First-principles data

- Be1 Cd1 Se2 [Pmc21, No. 26], (010) face, 7.0 Å film: r2SCAN electron affinity 3.36 eV
- Ge1 N1 Ni1 Sr1 [P4/nmm, No. 129], (100) face, 5.6 Å film: HSE06 (remark: doubtful) density of states within about 0.2 eV of the Fermi level 0.315 states/eV per atom
- V8N [P42/mnm], (100) surface, 17.2 Å film: HSE06 density of states within about 0.2 eV of the Fermi level 0.691 states/eV per atom
- hexagonal GaS: PBE0 calculated widest gap near the Fermi level 3.083 eV, calculated gap between filled and empty levels 3.083 eV [expt.: band gap 2.59 eV (beta polytype, hexagonal, 77 K)]
- CaWO4 [I41/a], Bi substituting for Ca, 1 in 8: r2SCAN net spin moment of the cell 1 μB, largest spin moment on one atom 0.176 μB
- Al2SnTe [I-42d]: PBEsol calculated band gap 1.06 eV
- Cu1 Se1 Te1 [P213, No. 198], P on the Se site, 12.5% P: r2SCAN density of states within about 0.4 eV of the Fermi level 0.601 states/eV per atom
- N2 Zr3 [C2/m, No. 12]: HSE06 density of states within about 0.4 eV of the Fermi level 0.326 states/eV per atom
- Na2MgSnSe4 [I-4]: PET-OMat-S (machine-learned potential) (remark: doubtful: it relaxed to a cell whose proportions differ from the given one's by over 8%) bulk modulus 24 GPa
- Ga4 Ir1 Rh2 Sr1 [R-3m, No. 166], (10-10) face, 6.1 Å film: HISS (remark: doubtful: it includes the strain energy of another functional's geometry) surface energy 1.52 J/m2
- C2 Mo2 Nb1 Ta1 [P3m1, No. 156], W on the Ta site, 1 in 4: optB88-vdW (remark: doubtful: it includes the strain energy of another functional's geometry) substitution energy 0.98 eV
- Mg1 Ni4 Ti1 [F-43m, No. 216], Cu on the Ni site, 1 in 16: optB88-vdW (remark: doubtful: it includes the strain energy of another functional's geometry) substitution energy 0.48 eV
- Ag2 Ge1 Te3 [Cmc21, No. 36], (010) face, 11.4 Å film: r2SCAN electron affinity 4.64 eV
- ordered W0.8Mo0.2S2 [R3m, No. 160], neutral S vacancy defect (site 6 of 10), 45-atom cell, from the pure elements: optB88-vdW (remark: doubtful: it includes the strain energy of another functional's geometry) formation energy 3.09 eV
- ordered GaP0.875As0.125 [Cm, No. 8], neutral P vacancy defect (site 7 of 7), 32-atom cell: HSE06 calculated widest gap near the Fermi level 0.287 eV, calculated gap between filled and empty levels 0.000 eV
- Cd1 Hg6 Se1 Te6 [Imm2, No. 44]: PBEsol shear modulus (Hill average) 14.22 GPa, Young's modulus (Hill average) 38.43 GPa, Poisson's ratio (Hill average) 0.351, longitudinal speed of sound in a polycrystal 2.847 km/s, transverse speed of sound in a polycrystal 1.365 km/s, elastic Debye temperature 141.6 K
- Cu3Au-type MgPt3: HSE06 (remark: doubtful: it includes the strain energy of another functional's geometry) formation energy -0.68 eV/atom [expt.: formation enthalpy -178 kJ/mol (at 298 K, by solution calorimetry)]
- ordered Cd0.625Zn0.375Se [Cm, No. 8], neutral Zn self-interstitial, 32-atom cell: r2SCAN largest shift of a host atom 0.208 Å
- S3 Sb2 [P21/m, No. 11]: rVV10 formation energy -0.34 eV/atom [expt.: S3 Sb2 (amorphous): formation enthalpy -147 kJ/mol (298 K)]
- La2 O9 W2 [P-1, No. 2], P on the O site (site 7 of 9), 1 in 18: r2SCAN substitution energy 6.42 eV
- ordered InSe0.5S0.5 [Imm2, No. 44], 2D sheet, 1 layer: rVV10 hole mass (harmonic mean over directions) 3.770 m_e
- ordered Sn0.0625Ge0.0625Si0.875 [R3m, No. 160], neutral Si vacancy defect (site 14 of 14), 48-atom cell, from the pure elements: HSE06 (remark: doubtful: it includes the strain energy of another functional's geometry) formation energy 2.13 eV
- Sc2Ti2BiSb [I4mm]: HSE06 density of states within about 0.4 eV of the Fermi level 0.834 states/eV per atom
- Hf4IrAu [P4/mmm]: PBEsol density of states within about 0.4 eV of the Fermi level 0.582 states/eV per atom
- Fe1 Zn2 [Cmcm, No. 63], (001) face, 4.2 Å film: HSE06 calculated band gap 0.00 eV
- Ge2 In4 Sr3 [C2/m, No. 12], (110) face, 17.2 Å film: SG4 work function 3.26 eV
- Ti3VC3 [Cmcm], neutral C vacancy (site 1 of 2), 28-atom cell: optB88-vdW (remark: doubtful: the average over energy may be far from the value at the Fermi level itself, and can even change the other way) density of states within about 0.4 eV of the Fermi level 0.529 states/eV per atom
- Hf1 Ir1 Rh1 Sn1 [I-4m2, No. 119]: LDA (VWN) (remark: doubtful: the average over energy may be far from the value at the Fermi level itself, and can even change the other way) density of states within about 0.4 eV of the Fermi level 0.536 states/eV per atom
- Al4 Co2 Cu1 Ru1 [I4/mmm, No. 139], (100) face, 5.9 Å film: HSE03 magnetic moment 0.31 μB/atom
- Ge5 Sb3 [Pm-3m, No. 221]: LDA volume 22.1 Å³/atom
- Cu2 Se1 Si1 Te2 [Cmc21, No. 36]: HSE06 volume 24.4 Å³/atom
- Se1 Si1 Y2 [R-3m, No. 166], (11-20) face, 6.1 Å film: mBEEF (remark: doubtful: it includes the strain energy of another functional's geometry) surface energy 1.35 J/m2